Calculated properties

| formula | symmetry | case | theory | remark | result | experimental value |
|---|---|---|---|---|---|---|
| rhombohedral Sc3Te4 | R3m, #160 | - | r2SCAN+rVV10 | - | formation energy -1.37 eV per atom | - |
| hexagonal V2TaN3 | P-6m2, #187 | - | r²SCAN | - | net magnetization 0.00 Bohr magnetons per atom | - |
| orthorhombic ZnCu2O4 | Imma, #74 | - | r²SCAN | - | density 5.96 g/cc; formation energy ΔE_cp relative to the most competing phases 155 meV per atom; energy of cohesion 3.72 eV per atom; density of states at the Fermi energy 0.33 per eV per atom | - |
| tetragonal AuK2H4 | I4/mmm, #139 | - | r²SCAN | - | density 3.44 g/cc; energy of cohesion 2.25 eV per atom; density of states at the Fermi energy 0.30 per eV per atom | - |
| orthorhombic SnNd2S5 | Pbam, #55 | - | HSE | 4f levels left out | computed E_g (direct) 0.72 eV | - |
| rhombohedral Mo2Cs3Cl9 | R3m, #160 | - | GGA-PBE | - | density 3.40 g/cc; formation energy ΔE_cp relative to the most competing phases 8 meV per atom; energy of cohesion 3.46 eV per atom | - |
| orthorhombic MnK2Cl5 | Pnma, #62 | - | r2SCAN+U | - | density 2.48 g/cc; formation energy ΔE_cp relative to the most competing phases 20 meV per atom | - |
| tetragonal Ni2PO4F | I4_1/amd, #141 | - | r2SCAN+U | - | maximum local magnetic moment 1.73 Bohr magnetons; magnetisation μ_0M 0.00 T; energy of the lowest non-ferromagnetic order relative to the ferromagnetic state -10.1 meV per magnetic atom | - |
| rhombohedral BiCsS2 | R-3m, #166 | - | DD-RSH-CAM with spin-orbit coupling | - | computed VBM–CBM gap 1.69 eV | BiCsS2 (γ): band gap = 1.1 eV |
| BiMnF8 | Cmmm | - | r2SCAN+U | - | average volume per atom 13.3 Å^3/atom | - |
| orthorhombic WScB4 | Immm, #71 | - | r²SCAN | - | net magnetization 0.00 Bohr magnetons per atom | - |
| tetragonal thallium(I) tungstate | I4/mmm, #139 | - | HSE | - | computed E_g (direct) 1.52 eV; density 8.96 g/cc; formation energy ΔE_cp relative to the most competing phases 123 meV per atom | Tl2WO4 (hexagonal): density = 7.854 g/cm³ |
| rhombohedral PtGeI6 | R3, #146 | - | rev-vdW-DF2 | - | formation energy -0.20 eV per atom | - |
| HfCu2Si2 | I4/mmm | - | r²SCAN | - | bulk modulus K 160 GPa | - |
| KNi2TeSe | P4/mmm | double counting: fixed, kelvin: 600 | PBEsol+DMFT at 600 K with a fixed double counting | - | proportion of states on the magnetic ions at the poorer edge of the DMFT band gap, defined as 0 if the gap is absent or set by a broad band 0.0 % | - |
| monoclinic Ni2Li3F10 | P2, #3 | - | r2SCAN+U | - | formation energy -2.29 eV per atom | - |
| Cs2BeMn2Te4 | P42/nnm | element: Mn | PBEsol+U+V | - | average Hubbard interaction ⟨U⟩ by the linear-response (LR) method 5.28 eV; mean linear-response V (metal–ligand) 0.20 eV; d-orbital contribution to the valence band maximum from PBEsol+U+V 7 % | - |
| monoclinic AcCl2F | P2_1/m, #11 | - | optB86b-vdW | - | formation energy -3.29 eV per atom | - |
| Pd3Zn2Al | P4/mmm | - | r²SCAN | - | formation energy -0.70 eV per atom | - |
| tetragonal BIT | I4/mmm, #139 | - | r²SCAN | - | density 8.18 g/cc; formation energy ΔE_cp relative to the most competing phases 58 meV per atom; energy of cohesion 5.25 eV per atom | density = 7.96 g/cm³ (tetragonal) |
| cobalt aluminum oxide spinel | - | double counting: following, kelvin: 1200 | PBEsol+DMFT at 1200 K | - | proportion of states on the magnetic ions at the poorer edge of the DMFT band gap, defined as 0 if the gap is absent or set by a broad band 81 % | - |
| hexagonal yttrium platinum antimonide | P6_3mc, #186 | - | HSE | - | computed VBM–CBM gap 0.00 eV | YPtSb (F-43m): band gap = 0.16 eV (high-temperature resistivity) |
| orthorhombic HgPbF3 | Cmce, #64 | - | r²SCAN | - | high-frequency dielectric constant ε_∞ (r2SCAN) 3.97 | - |
| Rb2NaNiF6 | I4/mmm | - | r2SCAN+U | - | density 4.21 g/cc; formation energy ΔE_cp relative to the most competing phases -20 meV per atom | - |
| rhombohedral CrCoO3 | R3c, #161 | - | r²SCAN | - | formation energy -1.85 eV per atom | - |
| monoclinic BiTlO2 | C2/c, #15 | - | HSE | - | computed E_g (direct) 2.77 eV | - |
| rhombohedral AcLaNa2S4 | R-3m, #166 | - | HSE | - | computed VBM–CBM gap 3.45 eV | - |
| rhombohedral GeAsF7 | R3m, #160 | - | rev-vdW-DF2 | - | average volume per atom 18.5 Å^3/atom | - |
| orthorhombic W2NaO6 | Cmcm, #63 | - | r2SCAN+U | - | computed VBM–CBM gap 0.00 eV | - |
| tetragonal Ce2LaCsBr10 | I4/mmm, #139 | - | r2SCAN+U | - | density 4.83 g/cc; formation energy ΔE_cp relative to the most competing phases 37 meV per atom | - |
| EuSi2 | P-3m1 | - | r²SCAN | - | density 5.49 g/cc; formation energy ΔE_cp relative to the most competing phases 38 meV per atom; energy of cohesion 4.37 eV per atom; density of states at the Fermi energy 0.39 per eV per atom | EuSi2 (tetragonal, I41/amd): density = 5.46 g/cm³ |
| tetragonal V2Ba2Na3Se8 | P-4, #81 | - | r²SCAN | - | net magnetization 0.00 Bohr magnetons per atom | - |